{"compound": "ThVN3", "space_group": "R3m", "method": "DFT-r2SCAN", "magnetization M [μ_B/atom]": 0.00}
{"compound": "Ta2VNi6Ga3", "space_group": "Immm", "method": "DFT-r2SCAN", "magnetization M [μ_B/atom]": 0.00}
{"compound": "spinel Co3Se4", "space_group": "Fd-3m", "method": "DFT-r2SCAN", "remark": "the magnetic order is undecided", "largest atomic magnetic moment [μ_B]": 2.05, "μ_0M [T]": 0.00}
{"compound": "NiAl2O4", "space_group": "R-3m", "method": "r2SCAN+U+rVV10", "density ρ [g/cm3]": 3.93, "signed distance to the hull of all other phases (positive above) [meV/atom]": 195, "experiment": "NiAl2O4 (spinel, Fd-3m): density = 4.5 g/cm³ (X-ray density)"}
{"compound": "Ba12Fe14O33", "space_group": "I-4", "method": "r2SCAN+U", "V/N [Å³/atom]": 19.1}
{"compound": "Ga2O(CN2)2", "space_group": "P-3c1", "method": "r2SCAN+rVV10", "density ρ [g/cm3]": 4.11, "signed distance to the hull of all other phases (positive above) [meV/atom]": 197, "atomization energy per atom [eV atom⁻¹]": 5.26}
{"compound": "CaAuAs", "space_group": "P63/mmc", "method": "r2SCAN+rVV10", "magnetization M [μ_B/atom]": 0.00}
{"compound": "Cu6InP3", "space_group": "Pmm2", "method": "r2SCAN+rVV10", "formation energy [eV atom⁻¹]": -0.06}
{"compound": "Sc4Sb2S9", "space_group": "C2/m", "method": "r2SCAN+rVV10", "V/N [Å³/atom]": 23.0}
{"compound": "Bi2PoTeS", "space_group": "P21/m", "method": "r2SCAN+D4", "density ρ [g/cm3]": 7.98, "signed distance to the hull of all other phases (positive above) [meV/atom]": -2}
{"compound": "As2Te3", "space_group": "Ia-3", "method": "r2SCAN+D4", "bulk modulus [GPa]": 19, "experiment": "As2Te3 (C2/m): bulk modulus = 24 GPa (powder, high-pressure X-ray diffraction)"}
{"compound": "Cs2HgS2", "space_group": "C2/m", "system": "start: r²SCAN", "method": "GW (G0W0 from r2SCAN)", "computed electronic band gap [eV]": 4.00}